Computed values

formula, symmetry, case, theory, result, measured
Al2PSb, R3m, "(0001) in-plane biaxial strain of +1.6%, no out-of-plane cell relaxation", DFT (PBEsol), mean distance to the nearest neighbour 2.471 Å; shortest distance from P to its first shell of neighbours 2.383 Å; longest distance from P to its first shell of neighbours 2.500 Å, -
In8Te2Se3S3, P3m1, -, PBE0, calculated smallest direct gap 1.496 eV, -
M'-yttrium tantalate, -, ε_biax = -0.75% in the (001) plane, DFT (PBEsol), calculated smallest direct gap 4.378 eV, "unstrained YTaO4 (C2/c): optical gap = 5.0 eV (single crystal, absorption edge from Tauc plots of polarized transmittance)"
EuCo2As2 (europium cobalt arsenide), I4/mmm, -, PW91, net magnetic moment 1.67 μB/atom, "saturation moment per atom = 1.406 μB (ThCr2Si2-type tetragonal, 2 K, high-field magnetisation)"
Zr3GeO8, I-42m, ε_biax = +0.8% in the (001) plane, DFT-LDA, volume 10.7 Å³/atom, unstrained Zr3GeO8 (I-42m): volume = 10.91 Å³/atom (diffraction)
Ge2SiCN4O2, P1, -, DFT (PBE), hole mass (harmonic mean over directions) 1.617 m_e, -
ScBi2FeO6 (scandium bismuth iron oxide), R3, ε_biax = +2% in the (0001) plane, DFT (PBEsol), net magnetic moment 0.50 μB/atom, -
MnCo4 intermetallic, R-3m, -, MACE-MPA-0 (machine-learned potential), lowest optical phonon at the zone centre (negative if imaginary) 79.93 cm⁻¹, -